Computed values

| crystal | symmetry | system | theory | remark | result | measured |
|---|---|---|---|---|---|---|
| Ba1 In2 Ir4 Sn4 | I-42m | Ga atom occupying a Sn lattice site, substituted fraction x = 1/12 | DFT (r2SCAN) | - | substitutional energy 0.30 eV | - |
| Ag1 Au1 Pd1 | - | (100) thin film, thickness ≈ 9 Å, indices referred to the ordered cell, Cd substituted for the outermost Ag | DFT (r2SCAN) | - | electron work function 4.65 eV | - |
| Mg1 S1 Se7 Zn7 | Cm | neutral Zn monovacancy (site 4 of 5), 32-atom simulation cell | r²SCAN50 | doubtful: a hybrid seldom loses a moment, so this one has probably kept a false state from its start | computed width of the largest electronic gap close to EF 3.727 eV; computed HOMO-LUMO energy gap ΔEHL 0.000 eV; M_tot per cell 0.000 Bohr magnetons; highest spin magnetic moment among all atomic sites 0.000 Bohr magnetons | - |
| Mo2 O9 Zn3 | P21/m | Cu atom occupying a Zn lattice site (site 3 of 3), substituted fraction x = 1/6 | PBEsol+SOC | - | M_tot per cell 0.997 Bohr magnetons; highest spin magnetic moment among all atomic sites 0.600 Bohr magnetons; highest atom-resolved orbital moment mL in absolute value 0.068 Bohr magnetons | - |
| Ac1 Br1 H1 I1 | R3m | Cl atom occupying a Br lattice site, substituted fraction x = 1/7 | DD-r²SCANH | - | computed width of the largest electronic gap close to EF 5.652 eV; computed HOMO-LUMO energy gap ΔEHL 5.652 eV | - |
| Cd1 Hg1 Se3 Zn1 | Cm | (010) facet, slab thickness = 10.5 Å | DFT (LDA) | doubtful: it includes the strain energy of another functional's geometry | γ_surf 0.48 J/m2 | - |
| Cu1 Pd8 Si2 | Immm | (001) facet, slab thickness = 5.7 Å | DFT (PBEsol) | - | γ_surf 1.76 J/m2 | - |
| Al2 Ni2 Pt1 Ru1 | - | (110) thin film, ~8 Å thick | DFT (r2SCAN) | - | computed band-gap energy 0.00 eV | - |
| cotunnite-type MnF2 | Pnma | - | DFT (r2SCAN) | not the ground state | average volume per atom 10.7 Å^3/atom | MnF2 (P42/mnm): volume 13.10 Å³/atom (diffraction) |
| Co6 Ir1 Ti1 | P4/mmm | neutral Co monovacancy (next to 8 Co and 4 Ti), 32-atom cell, μi = μi(pure element) | DFT (r2SCAN) | doubtful | defect formation enthalpy ΔHf 1.53 eV | - |
| Nb7Mo | P4/mmm | neutral Nb vacancy (site 2 of 4), 32-atom cell | DFT (r2SCAN) | - | D(E) averaged from about 0.4 eV below to about 0.4 eV above EF 1.195 states/eV per atom | - |
| Au2 Cu1 Sn1 | R3m | Li atom occupying an Au lattice site (10-fold site), substituted fraction x = 1/16 | DFT (r2SCAN) | - | unit-cell edge length a 4.359 angstrom; c-axis lattice parameter 13.65 angstrom; doped-site bond distance d_avg, averaged over the 10 nearest neighbours 2.850 angstrom; volume change per atom -1.109 % | - |
| B8 Co4 Fe1 V1 | C2/m | - | PET-OMat-S (machine-learned potential) | - | formation energy per atom -0.39 eV/atom | - |
| H4MnO2Cl2 | C2/m | neutral H vacancy, 36-atom cell | DFT (r2SCAN) | not the ground state | M_tot per cell 19 Bohr magnetons | - |
| V2IrTe6 | C2/m | (100) surface, 9.6 Å film | SevenNet-l3i5 (machine-learned potential) | - | γ_surf 0.35 J/m2 | - |
| Br1 Cl3 Ta1 | C2/m | - | OFR2 | doubtful: it includes the strain energy of another functional's geometry | formation energy per atom -1.41 eV/atom | - |